DFT results

Crystal  Symmetry  Functional  Cell volume per atom [Å³ per atom]  expt.
epsilon-ditungsten carbide  -  r²SCAN  12.5  -
Cu12Zn6Ge5PoSe24  C2  HSE  22.6  -
Mg23ON15H  P1  r2SCANh  12.2  -
Pd5PtSnSi2  P212121  r²SCAN  15.4  -
monoclinic KBa5BiZn3Ge5O21  P2, no. 3  r²SCAN  16.6  -
orthorhombic Sb2O5 (antimony pentoxide)  Pnn2, no. 34  HSE  12.1  Sb2O5 (C2/c): volume 11.37 Å³/atom (diffraction)
triclinic HfSb5Se12  P-1, no. 2  r2SCAN+rVV10  28.4  -
tetragonal HgF2 (mercuric fluoride)  P42/mnm, no. 136  HSE  17.6  HgF2 (Fm-3m): volume 14.17 Å³/atom (diffraction)